zinc blende SZn [F-43m] / DFT-r2SCAN / formation energy per atom -0.98 eV/atom [measured: formation enthalpy = -203 kJ/mol (β)]
AlFe2Pt3 [P4/mmm] / DFT-r2SCAN / calculated electronic band gap 0.00 eV
(110)-oriented Co2Hf2Zn surface [P4/mbm] / DFT-r2SCAN / E_vac − EF 4.07 eV
Ga5Pb [Cmmm] / DFT-r2SCAN / formation energy per atom 0.19 eV/atom
(110)-oriented BaBi3 surface [Pm-3m] / DFT-r2SCAN / γ_surf 0.31 J/m^2
Ag16FeHg8S24Se8Sn7 [Cm] / r2SCAN+rVV10 / rigidity modulus 12 GPa / tensile modulus 33 GPa
Cr2MgO4 [Fd-3m] / DFT-HSE06 / calculated electronic band gap 4.75 eV [measured: Cr2MgO4 (Fd-3m): band gap = 3.1 eV (nanostructure)]
La2C2Se [C2/c] / DFT-PBEsol / calculated electronic band gap 0.00 eV
BaP2 [P21/c] / DFT-r2SCAN / cell volume per atom 27.2 Å3/atom
AlCdGd3S7 [P63] / DFT-r2SCAN / rigidity modulus 33 GPa / tensile modulus 85 GPa
SrCaAl4O8 [Imm2] / DFT-HSE06 / calculated electronic band gap 6.04 eV
(101)-oriented BMoNb surface [Cmcm] / DFT-r2SCAN / E_vac − EF 4.53 eV
Ni5S8 [F-43m] / DFT-r2SCAN / density 4.42 g/cm³ / decomposition energy (negative if stable) 60 meV atom⁻¹ / cohesive energy 3.99 eV/atom / density of states at the Fermi energy 0.40 per eV per atom
cubic perovskite BaO3Zr / DFT-r2SCAN / density 6.17 g/cm³ / decomposition energy (negative if stable) -52 meV atom⁻¹ / cohesive energy 6.83 eV/atom [measured: density = 6.26 g/cm³ (cubic, theoretical (X-ray) density)]
RuSb2U [P4/nmm] / r2SCAN+rVV10 / cell volume per atom 22.5 Å3/atom
Ag2AlBSe4 [I-4] / DFT-HSE06 / net spin moment 0.00 μB per atom